First-principles data

K2HgPdF6 [P21/c] | r²SCAN | formation energy: -2.13 eV/atom
LiBa₂Cd₂Bi₄ [Cmce, orthorhombic] | r2SCAN+rVV10 | density: 8.06 g/cm³ | energy above competing phases: 39 meV/atom | cohesive energy: 2.76 eV/atom | states at Fermi level: 0.55 per eV per atom
Cs₃LuCl₆ [P2₁/c, monoclinic] | HSE06 | computed least direct gap: 6.62 eV
NiTaTe₂ [Pmna, orthorhombic] | r²SCAN | magnetic moment: 0.00 μB/atom
TaFe₃B₂ [P6/mmm, hexagonal], non-spin-polarized | PBE | bulk modulus: 283 GPa
Rb₃PdH₅ [P4/mbm, tetragonal] | r²SCAN | volume: 20.0 Å³/atom [experimental value: volume = 20.24 Å³/atom (diffraction)]
Ni₂BeB₂ [Cmmm, orthorhombic] | PBE | magnetic moment: 0.00 μB/atom
LaAcAg₂As₄ [Cm, monoclinic] | r²SCAN | magnetic moment: 0.00 μB/atom